Computed values

Compound	Space group	Case	Theory	Remark	Result	lab value
Si$_{2}$S$_{3}$O	C2	-	HSE06	-	shortest S nearest-neighbour distance 2.116 Å; largest S–ligand distance in the first coordination shell 2.140 Å	-
dicopper tin trisulfide (Cu$_{2}$SnS$_{3}$)	Imm2	-	PET-OMat-S (machine-learned potential)	-	enthalpy of formation -0.34 eV per atom	Cu2SnS3 (Cc): formation enthalpy -264 kJ/mol, or -0.456 eV per atom (from its formation enthalpy from sulphides)
LaInSe3	P21/m	-	PBEsol	-	B$_{0}$ 43 GPa	-
Sn$_{2}$PtSSe$_{5}$	P3m1	at a pressure of 6 GPa	rVV10	-	V/N 22.0 Å³ per atom	-
MgBeZn$_{2}$Se$_{4}$	P3m1	-	MS1	-	enthalpy of formation -0.85 eV per atom	-
Y2Sc3In2N7	R3m	-3% biaxial strain in the (0001) plane	PBEsol	without LO-TO splitting	highest optical phonon frequency at Γ 637 cm⁻¹	-
anatase-type ZrO2	I41/amd	-	CAM-B3LYP	-	computed E$_{gap}$ 8.78 eV	ZrO2 (P21/c): band gap 5.5 eV
ScInN$_{2}$	I4$_{1}$/amd	-	PET-MAD-S 1.6+D3(BJ) (machine-learned potential)	-	elastic modulus C$_{44}$ 144.7 GPa; ν$_{VRH}$ 0.244; polycrystalline P-wave velocity 7.438 km s⁻¹; polycrystalline shear wave velocity 4.329 km s⁻¹; elastic Debye temperature θ$_{D}$ 627.9 K	-
B2 rhodium aluminide	-	[110] axis strained uniaxially by -2%	r2SCAN	-	frequency of the lowest Γ-point optical mode (negative values denote imaginary frequencies) 277.1 cm⁻¹	-
Sr$_{2}$Ca$_{2}$Cd$_{2}$As$_{2}$SbP	Cm	-	PBEsol	-	B$_{0}$ 43 GPa	-
TiIrCoAl	F-43m	at a pressure of 12 GPa	PBEsol	-	V/N 12.5 Å³ per atom	-
MgHgZnSe$_{3}$	P3m1	-3% isotropic strain within the (11-20) plane	Hartree-Fock	without LO-TO splitting	highest optical phonon frequency at Γ 315 cm⁻¹	-